Computed values

PBE run on ScAlO₃ perovskite (Pnma, no. 62), ε_biax = -2.4% in the (001) plane (remark: without LO-TO splitting) finished: highest zone-center phonon = 730 cm⁻¹
PBEsol run on ordered Mg₀.₈₇₅Zn₀.₁₂₅O (Cmmm, no. 65) (remark: without LO-TO splitting) finished: highest zone-center phonon = 574 cm⁻¹
PBEsol run on Pd₂ZnBi (Fm3̄m, no. 225), fixed Pd₂AgBi cell (remark: without LO-TO splitting) finished: highest zone-center phonon = 117 cm⁻¹
PET-OMat-S (machine-learned potential) run on Pb₃CdSeTe₃ (Pmmm, no. 47) (remark: without LO-TO splitting) finished: highest zone-center phonon = 120 cm⁻¹
PET-OMat-S (machine-learned potential) run on ordered In₀.₅Al₀.₅As₀.₅P₀.₅ (Pmm2, no. 25) (remark: without LO-TO splitting) finished: highest zone-center phonon = 384 cm⁻¹
SevenNet-0 (machine-learned potential) run on ZrSiO₄ (F4̄3m, no. 216), ε_biax = -1.5% in the (110) plane, all other strains zero (remark: without LO-TO splitting) finished: highest zone-center phonon = 1087 cm⁻¹; vs measured: unstrained ZrSiO4 (zircon, tetragonal, I41/amd): highest zone-centre phonon = 1008 cm⁻¹ (Raman spectroscopy)
CHGNet 0.3.0 (machine-learned potential) run on Cd₂AsCl (P3m1, no. 156), ε_biax = -3.6% in the (0001) plane, all other strains zero (remark: without LO-TO splitting) finished: highest zone-center phonon = 143 cm⁻¹
PET-MAD-S 1.6 (machine-learned potential) run on delta′-NbN (P6₃/mmc, no. 194) (remark: without LO-TO splitting) finished: highest zone-center phonon = 662 cm⁻¹
PET-MAD-S 1.6 (machine-learned potential) run on TiTaCu₆ (Pmm2, no. 25) (remark: without LO-TO splitting) finished: highest zone-center phonon = 266 cm⁻¹
PBEsol run on RbTl₂Bi (Fm3̄m, no. 225) (remark: without LO-TO splitting) finished: highest zone-center phonon = 101 cm⁻¹
vdW-DF2 run on zinc-blende GaSb, ε_biax = +4.5% in the (001) plane, all other strains zero (remark: without LO-TO splitting) finished: highest zone-center phonon = 161 cm⁻¹; vs measured: GaSb (F-43m): highest zone-centre phonon = 226 cm⁻¹ (by Raman scattering, on a bulk sample)
PBEsol run on ordered Cs₀.₅K₀.₅NbO₃ (P4/mmm, no. 123) (remark: without LO-TO splitting) finished: highest zone-center phonon = 774 cm⁻¹
GFN1-xTB (tight binding) run on ordered InP₀.₅As₀.₅ (F4̄3m, no. 216) (remark: without LO-TO splitting) finished: highest zone-center phonon = 327 cm⁻¹
PBEsol run on ordered Sc₀.₅In₀.₅N (R3̄m, no. 166), ε_biax = -2.4% in the (0001) plane (remark: without LO-TO splitting) finished: highest zone-center phonon = 611 cm⁻¹
PET-OMat-S (machine-learned potential) run on ordered AlAs₀.₅Sb₀.₅ (P4̄m2, no. 115) (remark: without LO-TO splitting) finished: highest zone-center phonon = 353 cm⁻¹
MACE-MPA-0 (machine-learned potential) run on WSnS₄ (Imma, no. 74) (remark: without LO-TO splitting) finished: highest zone-center phonon = 311 cm⁻¹
PBEsol run on matlockite PbFCl, ε_biax = -2% in the (100) plane (remark: without LO-TO splitting) finished: highest zone-center phonon = 294 cm⁻¹
PBEsol run on InGaGe (P63/mmc) (remark: without LO-TO splitting) finished: highest zone-center phonon = 211 cm⁻¹
PET-OMat-S (machine-learned potential) run on AgLiZnS₂ (I4̄m2, no. 119) (remark: without LO-TO splitting) finished: highest zone-center phonon = 438 cm⁻¹
PET-OMat-S (machine-learned potential) run on Nb₂Cr₂CN (P4mm, no. 99) (remark: without LO-TO splitting) finished: highest zone-center phonon = 602 cm⁻¹
SevenNet-l3i5 (machine-learned potential) run on CsGaSeTe (Pmm2) (remark: without LO-TO splitting) finished: highest zone-center phonon = 213 cm⁻¹
PET-OMat-S (machine-learned potential) run on ZrSn₃S₈ (R3̄m, no. 166), under uniaxial strain of +1.6% in the [0001] direction (remark: without LO-TO splitting) finished: highest zone-center phonon = 312 cm⁻¹
MACE-MPA-0+D3(BJ) (machine-learned potential) run on ordered Sn₀.₂Si₀.₈C (R3m, no. 160) (remark: without LO-TO splitting) finished: highest zone-center phonon = 853 cm⁻¹
PBEsol run on ordered Ge₀.₅Si₀.₅O₂ (P2, no. 3) (remark: without LO-TO splitting) finished: highest zone-center phonon = 1090 cm⁻¹
PBE run on BaGaSnH (P3m1, no. 156), fixed SrGaSnH cell (remark: without LO-TO splitting) finished: highest zone-center phonon = 1167 cm⁻¹
PBE+D3(BJ) run on α-SnO, ε_biax = +1% in the (001) plane (remark: without LO-TO splitting) finished: highest zone-center phonon = 433 cm⁻¹
SevenNet-0 (machine-learned potential) run on ordered BaZr₀.₅Ti₀.₅O₃ (P4/mmm, no. 123) (remark: without LO-TO splitting) finished: highest zone-center phonon = 725 cm⁻¹
LAK run on ZrSe₂, two-dimensional structure (remark: without LO-TO splitting) finished: highest zone-center phonon = 257 cm⁻¹
PBEsol run on ReTe₂, two-dimensional structure (remark: without LO-TO splitting) finished: highest zone-center phonon = 228 cm⁻¹
r2SCAN run on In₅GaP₅Sb (P3m1, no. 156) (remark: without LO-TO splitting) finished: highest zone-center phonon = 344 cm⁻¹
r2SCAN+D3(BJ) run on hcp Cd (remark: without LO-TO splitting) finished: highest zone-center phonon = 94 cm⁻¹
MACE-MPA-0 (machine-learned potential) run on Pb3HfZr2O9 (Cmmm) (remark: without LO-TO splitting) finished: highest zone-center phonon = 777 cm⁻¹